Calculated properties

Crystal, Symmetry, System, Functional, Remark, Result, experimental value
yttrium scandium indium nitride Y₃Sc₂InN₆, P2/m, +1.5% uniaxial strain parallel to [100], PW91, -, orientationally averaged effective hole mass (harmonic average) 0.476 m_e, -
lead zirconium titanium oxide Pb₃ZrTi₂O₉, Cmmm, under an applied pressure of 6 GPa, r2SCAN, -, largest O–ligand distance in the first coordination shell 2.076 Å; relative volume variation -3.222 %, -
TiHfSiGe, Pmmm, -, PBEsol, -, volume per atom 16 Å^3/atom, -
AlBNP, P3m1, -2% biaxial strain in the (0001) plane, PBE, -, a-axis length 3.110 Å; c-axis lattice parameter 5.362 Å; mass per unit volume 3.061 g/cm^3; average nearest-neighbour interatomic distance 1.761 Å; minimum first-shell distance around P 1.951 Å; largest P–ligand distance in the first coordination shell 1.951 Å, -
cadmium mercury telluride CdHgTe₂, P6̄m2, initial space group Amm2, PBE+D3(BJ), -, average v_F 3.540 10⁵ m/s; energy relative to the P6̄m2 phase -0.96 meV atom⁻¹, -
AgCu₅Al₂ intermetallic, R3̄m, -, PBE, -, mean density of states in a window of roughly ±0.2 eV centred on E_F 0.276 states/eV per atom, -
WMoSe3Te, P3m1, -0.8% uniaxial strain along [0001], PBE+D3(BJ), -, strain averaged over the two transverse directions 0.057 %, -
ReSeTe, P3̄m1, -, LDA, doubtful: it relaxed to a cell whose proportions differ from the given one's by over 8%, magnetization M 0.0 μB per atom, -
gallium aluminum nitride GaAlN₂, P3m1, -, LDA, -, mass per unit volume 4.842 g/cm^3; average nearest-neighbour interatomic distance 1.896 Å, -
barium zirconium sulfide BaZrS₃, P3m1, -, optB88-vdW, -, B_0 63 GPa, -
GeSi₅, Imm2, under an applied pressure of 6 GPa, Tersoff (force field), -, frequency of the lowest Γ-point optical mode (negative values denote imaginary frequencies) 167.6 cm^-1, -
PbVN2F2, Pm, -, r2SCAN, -, computed energy band gap 0.0 eV, -
CaY intermetallic, Pm3̄m, -, PBE, -, volume per atom 36 Å^3/atom, -
GeSi₃, R3m, "+2% (0001) biaxial strain, out-of-plane dimension fixed", r2SCAN, -, computed energy band gap 0.7 eV, -
strontium zinc germanide SrZn₂Ge₂, I4/mmm, -1% biaxial strain parallel to (001), SevenNet-0 (machine-learned potential), -, total energy per atom referenced to zero strain 0.686 meV atom⁻¹; avg. in-plane stress (+ = tension) -0.519 GPa, -
WPt2, Immm, -, r2SCAN, -, frequency of the lowest Γ-point optical mode (negative values denote imaginary frequencies) 109.7 cm^-1, -
NiSnCl6, R3, on the lattice of NiSnBr6, r²SCAN0, -, largest single-site spin moment (m_max) 1.731 μ_B, -
GaInSSe, R3m, "+1.6% (0001) biaxial strain, out-of-plane dimension fixed", MACE-MPA-0+D3(BJ) (machine-learned potential), -, total energy per atom referenced to zero strain 4.530 meV atom⁻¹; avg. in-plane stress (+ = tension) 1.675 GPa, -
lead tin selenide Pb₄SnSe₅, R3̄m, -0.5% biaxial strain parallel to (0001), PBEsol, -, ε_⊥ (normal to the (0001) plane) 0.537 %, -
SnTeO5, Pnma, -, MACE-MPA-0 (machine-learned potential), -, formation energy -1.1 eV atom⁻¹, -
Ti3AlN, Pm-3m, "+1.5% biaxial strain in the (001) plane, other dimensions held", HSE03, -, computed energy band gap 0.0 eV, -
Ta₃Re₇ intermetallic, P3m1, under an applied pressure of 6 GPa, SevenNet-0 (machine-learned potential), -, volume per atom 16 Å^3/atom, -
Pt₂Ti₂SiGe, P4̄m2, -, AM05, -, frequency of the lowest Γ-point optical mode (negative values denote imaginary frequencies) 113.2 cm^-1, -
Sc2InAlN4, Cm, at 10 GPa, r²SCAN+D3(BJ), -, m_e* 0.53 m_e, -
FeNiPBr, -, "freestanding sheet, uniaxial strain ε_yy = -1.6%, y in-plane and ⊥ shortest lattice vector", r2SCAN, doubtful, WF 4.9 eV, -
LiOH, P4/nmm, +2% biaxial strain in the (001) plane, PET-OMat-S+D3(BJ) (machine-learned potential), -, volume per atom 9 Å^3/atom, unstrained LiOH (P4/nmm): volume = 9.08 Å³/atom (diffraction)
BeHgZn2Te4, Pm, -, PBEsol, -, orientationally averaged effective hole mass (harmonic average) 0.196 m_e, -
zinc mercury telluride ZnHgTe₂, P3m1, -, LDA, -, B_0 49 GPa, -
TlBiSe2, R-3m, at 6 GPa, r2SCAN, -, melting temperature T_m 1258 K, TlBiSe2 (R-3m) at ambient pressure: melting point = 720 °C
magnesium cadmium mercury sulfide Mg₂Cd₃Hg₃S₈, P222, cell parameters taken from Mg₂Cd₃Hg₃Se₈, HSE06@PBE, -, computed smallest valence-to-conduction band gap at the same k-point 1.500 eV, -
lutetium gold germanide LuAuGe, P6₃mc, "uniaxially strained by +1% along [0001], zero transverse strain", PBE, -, average nearest-neighbour interatomic distance 2.755 Å; minimum first-shell distance around Lu 2.952 Å; largest Lu–ligand distance in the first coordination shell 3.621 Å, -
titanium molybdenum sulfide TiMoS₅, Pmn2₁, -, PBEsol, doubtful: the cell's symmetry or starting geometry may have kept it from a lower structure, a-axis length 4.663 Å; lattice parameter b 4.862 Å; c-axis lattice parameter 14.11 Å; mass per unit volume 3.157 g/cm^3; average nearest-neighbour interatomic distance 2.219 Å; minimum first-shell distance around S 2.110 Å, -